{"compound": "La4HfZr2O12", "space_group": "R-3", "method": "DFT-PBEsol", "formation energy [eV/atom]": -3.57}
{"compound": "rock-salt InN(0 0 1) slab", "system": "11.8 Å film", "method": "RPBE", "surface formation energy [J m-2]": 0.69}
{"compound": "Ti2N2O(0 1 0) slab", "space_group": "Cmc21", "system": "12.0 Å film", "method": "DFT (LDA)", "conduction band minimum below the vacuum level [eV]": 2.88}
{"compound": "YGaAl2N4", "space_group": "P3m1", "system": "neutral N vacancy (next to 1 Al), 32-atom cell, from the pure elements", "method": "DFT-PBE", "E_form [eV]": 3.34}
{"compound": "MoN", "space_group": "I4/mmm", "method": "PET-OMat-S (machine-learned potential)", "average volume per atom [Å³/atom]": 11.5, "lab value": "MoN (P63mc): volume 10.01 Å³/atom (diffraction)"}
{"compound": "Sn3Si4", "space_group": "Cm", "method": "revPBE", "mean density of states in a window of roughly ±0.4 eV centred on EF [states/eV per atom]": 0.140}
{"compound": "alpha-GeTe", "space_group": "R3m", "method": "hybrid DFT (HSE06)", "calculated minimum direct band gap [eV]": 1.047}
{"compound": "HfZrNbTe6", "system": "2D sheet", "method": "DFT-PBEsol", "remark": "doubtful", "mean density of states in a window of roughly ±0.4 eV centred on EF [states/eV per atom]": 0.472}
{"compound": "ordered Sn0.5Ge0.5", "space_group": "Pmma", "method": "MACE-MPA-0 (machine-learned potential)", "formation energy [eV/atom]": 0.07}
{"compound": "ordered In0.5Al0.5P0.5Sb0.5", "space_group": "R3m", "system": "selenium substitutional on phosphorus (SeP), 1 in 7", "method": "SevenNet-l3i5 (machine-learned potential)", "substitutional energy [eV]": -0.15}
{"compound": "TeS3(1 1 1) slab", "space_group": "Im-3m", "system": "6.4 Å film", "method": "DFT-PBE", "mean density of states in a window of roughly ±0.2 eV centred on EF [states/eV per atom]": 0.810}
{"compound": "ordered Hg0.5Zn0.5Te", "space_group": "P3m1", "system": "bismuth substitutional on mercury (BiHg) (site 1 of 3), 11.1% Bi", "method": "DFT-PBEsol", "calculated largest spacing between adjacent energy levels near the Fermi level [eV]": 0.202, "calculated electronic gap between occupied and empty levels [eV]": 0.000}
{"compound": "RuPt", "space_group": "Pmn21", "system": "(100) surface, 4.1 Å film", "method": "DFT-PBEsol", "surface formation energy [J m-2]": 2.80}
{"compound": "ordered Ba0.5Ca0.5F2(11-20) slab", "space_group": "R-3m", "system": "4.1 Å film", "method": "DFT-PBEsol", "surface formation energy [J m-2]": 0.34}
{"compound": "MoB", "space_group": "I41/amd", "system": "(110) surface, 5.5 Å film", "method": "DFT (LDA)", "work function Φ [eV]": 5.23}
{"compound": "Sr2H3I", "space_group": "P-3m1", "method": "DFT-PBE", "unit cell dimension a [Å]": 4.249, "c-axis length [Å]": 7.717, "lab value": "a = 4.26, c = 7.749 Å"}
{"compound": "MoVS3Se", "space_group": "P3m1", "system": "neutral vacant vanadium site (Va_{V}), 24-atom cell", "method": "DFT (LDA)", "mean density of states in a window of roughly ±0.4 eV centred on EF [states/eV per atom]": 0.352, "M_tot per cell [μ_B]": 0.000, "largest on-site spin moment [μ_B]": 0.000}
{"compound": "Sb2SeTe2", "space_group": "R3m", "system": "sheet, 1 layer", "method": "PBE+D3(BJ)", "nearest-neighbor distance averaged over all atoms [Å]": 2.947, "vertical height h between the lowest and highest atoms [Å]": 7.285, "unit cell dimension a [Å]": 4.160}
{"compound": "CoFe(1 0 0) slab", "space_group": "Cmmm", "system": "4.2 Å film", "method": "DFT (LDA)", "mean density of states in a window of roughly ±0.2 eV centred on EF [states/eV per atom]": 1.427, "largest on-site spin moment [μ_B]": 3.077}
{"compound": "HfTaO4(11-20) slab", "space_group": "R-3m", "system": "3.5 Å film", "method": "DFT-PBE", "mean density of states in a window of roughly ±0.2 eV centred on EF [states/eV per atom]": 0.405}
{"compound": "Nb2STe2Se", "system": "sheet", "method": "DFT-PBEsol", "alloy formation energy referenced to the corresponding Nb2SSe3 and Nb2STe3 sheets [meV/atom]": -11.12}
{"compound": "In2Ga2SSe3", "space_group": "P3m1", "system": "Br substituting for S, 1 in 4", "method": "PBE+D3(BJ)", "unit cell dimension a [Å]": 3.894, "c-axis length [Å]": 16.21, "average distance from the dopant site to its 3 nearest neighbors [Å]": 2.778, "volumetric strain based on volume per atom [%]": 1.878}
{"compound": "Hf2TiGeO8", "space_group": "Pmmm", "method": "WC", "average volume per atom [Å³/atom]": 11.2}
{"compound": "HfZrP2Cl2", "space_group": "Pm", "system": "sheet, 1 layer", "method": "PBE+D3(BJ)", "nearest-neighbor distance averaged over all atoms [Å]": 2.562, "vertical height h between the lowest and highest atoms [Å]": 3.063, "unit cell dimension a [Å]": 3.657, "cell parameter along the b axis [Å]": 6.336}
{"compound": "NiSi", "system": "(100) film, about 8 Å thick", "method": "DFT-PBE", "work function Φ [eV]": 4.80}
{"compound": "MgPbS2(0 1 0) slab", "space_group": "Pmmn", "system": "8.5 Å film", "method": "HSE06@PBE", "ionisation energy [eV]": 4.92}
{"compound": "ScAlN2", "space_group": "C2/m", "system": "Cd substituting for Al, under +1% of biaxial strain in the (11-20) plane ({110} on the underlying cubic axes), 25% Cd", "method": "LAK", "calculated largest spacing between adjacent energy levels near the Fermi level [eV]": 1.444, "calculated electronic gap between occupied and empty levels [eV]": 0.000}
{"compound": "NbMoW2Te8", "space_group": "Pm", "method": "DFT (LDA)", "remark": "doubtful: it includes the strain energy of another functional's geometry", "formation energy [eV/atom]": -0.24}
{"compound": "B19 MoIr(1 0 0) slab", "system": "11.1 Å film", "method": "DFT-PBE", "surface formation energy [J m-2]": 2.53}
{"compound": "Rh2O3(II)-type In2O3(1 0 0) slab", "system": "8.0 Å film", "method": "MACE-MPA-0+D3(BJ) (machine-learned potential)", "surface formation energy [J m-2]": 1.40}
{"compound": "GeTi3O8", "space_group": "Immm", "system": "neutral Ti vacancy (site 1 of 2), 36-atom cell", "method": "DFT-PBEsol", "remark": "doubtful: the moment doesn't fit the electron count, so bands are partly filled on this k-mesh", "M_tot per cell [μ_B]": 1.593, "largest on-site spin moment [μ_B]": 0.125}
{"compound": "Hg2Zn3S4Se", "space_group": "Imm2", "system": "(010) surface, 7.9 Å film", "method": "DFT (LDA)", "ionisation energy [eV]": 5.38}